DFT results

Compound; Symmetry; System; Method; Remark; Result; expt.
MgPd4; P213; (210) surface; DFT-r2SCAN; -; workfunction 4.4 eV; -
Mo2NbO6; P42/mnm; -; DFT-r2SCAN; -; "shear elastic modulus 91 GPa; elastic modulus (E) 240 GPa"; -
Pa2NdO6; P-3m1; -; DFT-r2SCAN; -; "decomposition energy per O2 released 11.56 eV per molecule; first-step weight loss due to O2 release 4.6 %"; -
KInTe2; R-3m; -; r2SCAN+rVV10; -; volume 34 Å³ per atom; KInTe2 (I4/mcm): volume 33.53 Å³/atom (diffraction)
In15IrMo8O48; Cmm2; -; r2SCANh; -; calculated electronic band gap 0.9 eV; -
Mo3W4NiS14; R3; -; r2SCAN+rVV10; -; net spin moment 0.0 μ_B/atom; -
Al4Zn4Cd3Se12; P1; -; DFT-HSE06; -; calculated electronic band gap 2.7 eV; -
W3ReSi8; Cmmm; -; DFT-r2SCAN; -; B0 237 GPa; -
Gd2YMg2Si3O11N; I-4; -; DFT-r2SCAN; the magnetic order is undecided; largest local moment 6.87 μ_B; -
Nb9Ir2N8; R3m; -; DFT (LDA); -; "density 10.40 g/cm3; energy relative to the most stable decomposition products 79 meV per atom; N(EF) 0.30 per eV per atom"; -
ZrCa6O8; Fm-3m; -; a hybrid's calculation of manganese's light (HSE06 ΔSCF on r2SCAN+U's structure, scaled to measurement); -; Mn²⁺ photoluminescence (PL) energy 2.1 eV; -
PbGd15O24; R-3; -; DFT-r2SCAN; the magnetic order is undecided; "largest local moment 6.86 μ_B; saturation magnetization 0.00 T; ferromagnetic stabilization energy relative to the lowest competing magnetic order -5 meV per magnetic atom"; -
HfNb12Se25; Pm; -; r2SCAN+rVV10; -; ΔHf -1.0 eV/atom; -
TaIrO4; I41md; -; the study of doping limits (r2SCAN, against HSE06's band edges); -; n-type dopability limit below the conduction-band minimum (CBM) 1.61 eV; -
Pt4RuNi; P3m1; -; DFT-r2SCAN; -; "shear elastic modulus 95 GPa; elastic modulus (E) 253 GPa"; -
Sn2Zn7K2As8; P42/nmc; -; DFT-HSE06; -; calculated minimum vertical gap between the valence and conduction bands 0.44 eV; -
Ga4Ag4HfSc7; P-43m; -; DFT-r2SCAN; -; ΔHf -0.5 eV/atom; -
Gd2Na2Cs4H3F9; Pm-3m; (111) face; DFT-r2SCAN; -; surface formation energy 0.4 J/m2; -
Al2MnLi; P4/mmm; -; DFT-r2SCAN; -; net spin moment 0.0 μ_B/atom; -
InScMgS4; P-4m2; (110) face; r2SCAN+rVV10; -; surface formation energy 0.7 J/m2; -
Ba2TaAs3; Pnma; -; DFT-HSE06; -; calculated electronic band gap 1.3 eV; -
BiMgCs; P4/nmm; -; HSE06 with spin-orbit coupling; -; calculated electronic band gap 0.4 eV; -
geikielite (TiMgO3); R-3; -; a fit to the RPA's screening (on r2SCAN's bands); -; range-separation parameter of the model dielectric function 1.44 Å⁻¹; -
Zr3N2; R-3c; -; DFT-r2SCAN; -; B0 206 GPa; -
Mo2SnO8; P-31c; -; r2SCAN+rVV10; -; "shear elastic modulus 18 GPa; elastic modulus (E) 47 GPa"; -
Sc3Hf2B4N3; R-3m; -; DFT-r2SCAN; -; "density 7.47 g/cm3; energy relative to the most stable decomposition products 99 meV per atom; cohesive energy of the solid 6.85 eV/atom; N(EF) 0.17 per eV per atom"; -
ordered LuIn0.125Al0.875O3; P-1; -; DFT-r2SCAN; -; volume 10 Å³ per atom; -
Au6AlSe2; P21/m; (001) surface; RPBE; -; "E_ads of CO (RPBE) -0.02 eV; E_ads of COOH (RPBE) -0.15 eV; ΔE_CO* − ΔE_COOH* calculated with RPBE 0.13 eV"; -
Rb3HTe; Pm-3m; (110) face, atoms: as cut; r2SCAN+rVV10; -; "E_vac − E_VBM (semilocal DFT) 2.13 eV; electron affinity at the semilocal level -1.07 eV"; -
Cd3Hg7AgGdTe4Se8; P1; (010) face; r2SCAN+rVV10; -; surface formation energy 0.3 J/m2; -
In4NiSr; Cmcm; -; DFT-r2SCAN; -; net spin moment 0.0 μ_B/atom; -
Sn2Ga4PtCs; P4/mmm; (102) face; r2SCAN+rVV10; -; surface formation energy 0.5 J/m2; -